DFT results

Task: estimate the optPBE-vdW result for BaPdAgGa (space group R3m).
Answer: calculated band gap 0.00 eV

Task: estimate the vdW-DF-C09 result for orthorhombic ordered Sn0.5Ge0.5O2 (space group Cmmm) (+1.2% biaxial strain in the (100) plane).
Answer: calculated smallest direct gap 0.559 eV

Task: estimate the SevenNet-l3i5 (machine-learned potential) result for tetragonal CoFe3Pt4 (space group P4/mmm).
Answer: shear modulus (Hill average) 75.96 GPa, Young's modulus (Hill average) 205.8 GPa, elastic constant C11 351.9 GPa, elastic constant C12 146.1 GPa, elastic constant C13 198.6 GPa and elastic constant C33 341.6 GPa

Q: What does hybrid DFT (HSE06) give for monoclinic Cs2I6RbTl3 (space group C2/m)?
A: The volume is 50.7 Å³/atom.

Q: What does r2SCAN+D3(BJ) give for hexagonal tin disulfide (space group P63/mmc)?
A: The density is 4.457 g/cm³, the mean distance to the nearest neighbour is 2.610 Å, the lattice constant a is 3.572 Å and the mean distance from the Sn site to its 6 nearest neighbours is 2.610 Å.
Experiment gives SnS2 (P-3m1) a density of 4.5 g/cm³ (288 to 298 K).

Q: What does hybrid DFT (HSE06) give for trigonal O6SrTeZr (space group P312) (at 6 GPa)?
A: The lattice constant a is 5.354 Å, the lattice constant c is 5.067 Å, the density is 5.314 g/cm³, the mean distance to the nearest neighbour is 1.992 Å, the shortest distance from O to its first shell of neighbours is 1.908 Å and the longest distance from O to its first shell of neighbours is 2.082 Å.

Q: What does DFT (r2SCAN) give for rhombohedral VW (space group R-3m)?
A: The density of states within about 0.2 eV of the Fermi level is 0.988 states/eV per atom, the mean Fermi velocity is 5.040 10⁵ m/s and the energy relative to the Cmmm structure is 387.4 meV/atom.

Task: estimate the DFT (r2SCAN) result for orthorhombic C4Ge4NbSi6Sn (space group Amm2).
Answer: calculated band gap 0.00 eV

Task: estimate the DFT (r2SCAN) result for orthorhombic SnZr3 (space group Cmcm).
Answer: density 7.306 g/cm³, mean distance to the nearest neighbour 3.034 Å, lattice constant a 6.116 Å, lattice constant b 11.31 Å, lattice constant c 5.155 Å and mean distance from the Zr site to its 12 nearest neighbours 3.168 Å

Q: What does PET-OMat-S (machine-learned potential) give for Ga4NAs2P (space group R3m)?
A: The energy of formation is -0.18 eV/atom.

Task: estimate the r2SCAN+SOC result for rhombohedral CTa2Zn2 (space group R-3m).
Answer: density of states within about 0.2 eV of the Fermi level 0.329 states/eV per atom

Q: What does MS1 give for hexagonal HfN2W (space group P-6) (-0.8% biaxial strain in the (10-10) plane)?
A: The density of states within about 0.4 eV of the Fermi level is 0.155 states/eV per atom.

Q: What does PBEsol+DMFT give for tetragonal CrNi3Pt4 (space group I4/mmm) (-1.2% uniaxial strain along [001])?
A: The largest lasting moment of a d shell in the paramagnet is 2.613 μB and the largest instantaneous moment of a d shell is 3.097 μB.

Q: What does HSE06+D3 give for triclinic C12H12Br2Cl2CuN2 (space group P-1)?
A: The calculated band gap is 2.90 eV.

Q: What does DFT (r2SCAN) give for monoclinic ordered CoSi0.5Ge0.5 (space group Cm) (+0.8% uniaxial strain along [001])?
A: The density of states within about 0.2 eV of the Fermi level is 0.509 states/eV per atom, the energy relative to the unstrained cell is 0.690 meV/atom and the uniaxial stress, positive in tension is 2.373 GPa.

Task: estimate the DFT (r2SCAN) result for cubic CoMoSi (space group F-43m).
Answer: density of states within about 0.2 eV of the Fermi level 1.024 states/eV per atom, mean Fermi velocity 1.957 10⁵ m/s, spin polarisation near the Fermi level 85.40 % and largest spin moment on one atom 0.494 μB

Task: estimate the DFT (r2SCAN) result for hexagonal AlCo5 (space group P-62m) (+2% biaxial strain in the (0001) plane, other dimensions held).
Answer: net moment 1.40 μB/atom

Q: What does PET-OMat-S (machine-learned potential) give for tetragonal ordered Hf0.5Ti0.5Zr2Si2 (space group P4/m) (-2% biaxial strain in the (001) plane)?
A: The volume is 17.8 Å³/atom.

Task: estimate the hybrid DFT (HSE06) result for rhombohedral Ba2La2O12W2Zn (space group R-3).
Answer: volume 13.6 Å³/atom

Task: estimate the SevenNet-l3i5+D3(BJ) (machine-learned potential) result for rhombohedral SSc2Se2 (space group R3m).
Answer: bulk modulus 46 GPa

Q: What does PET-OMAD-S (machine-learned potential) give for MgCdBeZnS4 (space group I-4)?
A: The lowest optical phonon at the zone centre (negative if imaginary) is 83.14 cm⁻¹.

Q: What does DFT (PBEsol) give for tetragonal Al3FePd2 (space group P4/mmm) (remark: without LO-TO splitting)?
A: The top optical phonon is 362 cm-1.

Q: What does optB88-vdW give for cubic perovskite BaNbO3 (space group Pm-3m) (at 12 GPa)?
A: The density of states within about 0.2 eV of the Fermi level is 0.237 states/eV per atom.

Q: What does DFT (r2SCAN) give for AlB2-type yttrium disilicide (+1% uniaxial strain along [0001])?
A: The volume is 19.2 Å³/atom.
Experiment gives unstrained YSi2 (P6/mmm) a volume of 17.53 Å³/atom (diffraction).

Task: estimate the DFT (r2SCAN) result for Nb5Te4 (space group I4/m) (+2% uniaxial strain along [001]) (remark: doubtful).
Answer: energy relative to the unstrained cell 1.628 meV/atom

Task: estimate the r2SCAN+D3(BJ) result for triclinic C8H8OSe2 (space group P-1).
Answer: calculated smallest direct gap 2.053 eV

Q: What does hybrid DFT (HSE06) give for tetragonal ordered AmOBr0.5Cl0.5 (space group P4mm) (+1% biaxial strain in the (100) plane)?
A: The net moment is 2.00 μB/atom.

Task: estimate the DFT (LDA) result for Ti2Co3NiSiGe3 (space group P1) (-1% uniaxial strain along [100]).
Answer: density of states within about 0.2 eV of the Fermi level 0.774 states/eV per atom

Q: What does DFT (PBEsol) give for orthorhombic GeNa2O4Pb (space group I222)?
A: The volume is 13.9 Å³/atom.

Task: estimate the DFT (LDA) result for tetragonal Ca2F2Li2STe (space group P4mm).
Answer: shear modulus (Hill average) 35.02 GPa, Young's modulus (Hill average) 87.48 GPa, elastic constant C11 124.7 GPa, elastic constant C12 21.06 GPa and elastic constant C13 37.47 GPa

Q: What does DFT (PBEsol) give for tetragonal F4O2Rb2Te (space group I4/m) (-1.5% uniaxial strain along [100])?
A: The volume is 19.1 Å³/atom.

Q: What does DFT (LDA) give for cubic Mg2NSc6 (space group Fm-3m)?
A: The density of states within about 0.2 eV of the Fermi level is 1.225 states/eV per atom.